- GeSi4C5 [I-4m2, No. 119], +2.4% biaxial strain in the (001) plane, other dimensions held: PET-OMat-S (machine-learned potential) ΔE vs. the undeformed cell 17.23 meV atom⁻¹, ⟨σ∥⟩ (tension positive) 10.23 GPa
- InGaP2 [P3m1], -3% biaxial strain in the (0001) plane: r2SCAN meta-GGA ΔE vs. the undeformed cell 22.69 meV atom⁻¹, ⟨σ∥⟩ (tension positive) -5.520 GPa
- c-Si: DFT (PBE) volume 20.5 Å3/atom [experiment: volume = 20.02 Å³/atom (300 K, diffraction)]
- CSi7 [R3, No. 146]: DFT-LDA electronic density of states near the Fermi level (within about 0.2 eV) 0.124 states/eV per atom
- ZrCl4 [P2/c, No. 13], -1.2% biaxial strain in the (010) plane: DFT (PBEsol) calculated smallest direct gap 3.437 eV
- Ta2SnMnO8 [C2/m, No. 12], +1.6% biaxial strain in the (100) plane: DFT (PBE) volume 15.5 Å3/atom
- Al2GaScN4 [Pm, No. 6], -1.6% biaxial strain in the (001) plane: DFT (PBE) electron band mass 0.31 m_e
- Al2PAs [P-4m2, No. 115]: PET-OMAD-S (machine-learned potential) (remark: without LO-TO splitting) highest Γ-point phonon frequency 409 cm⁻¹